Nb2PdSe4 [C2/m] (on the lattice of Nb2PdTe4) was studied in DFT-PBEsol (remark: doubtful: a control may not isolate what it is meant to, or may not be quite as described), where its density of states within about 0.2 eV of the Fermi level equals 0.371 states/eV per atom.
F6LiNiRb2 [Fm-3m] (ferromagnetic configuration) was studied in DFT-HSE06, where its net magnetic moment equals 0.10 μB per atom.
CdSnAsSb [Cc] (+2% uniaxial strain along [001], other dimensions held) was studied in DFT-PBEsol, where its energy relative to the unstrained cell equals 2.832 meV/atom and its uniaxial stress, positive in tension equals 1.552 GPa.
AgGe2Hf [P4/nmm] was studied in DFT-r2SCAN, where its volume equals 17.7 Å³ per atom.
Within DFT-PBEsol, molybdenum trisulfide (MoS3) [P-42_1m] is found to have a reflectance at 589 nm of 66.54 %, a refractive index at 589 nm of 1.953, an extinction coefficient at 589 nm of 3.825, a refractive index at 193 nm of 0.985 and an extinction coefficient at 193 nm of 1.069.
Within r2SCAN+D3(BJ), C4H7BrINS2 [Cc] (under 3 GPa) is found to have a volume of 12.0 Å³ per atom. As measured, C4H7BrINS2 (Cc) at ambient pressure has a volume of 14.56 Å³/atom (293 K, diffraction).
C42H24N16S2 [P-1] was studied in DFT (LDA), where its density of states within about 0.4 eV of the Fermi level equals 0.067 states/eV per atom.
B6NP5 [Pmm2] (-3% biaxial strain in the (001) plane) was studied in TASK (remark: doubtful), where its mean electron effective mass equals 0.40 electron masses.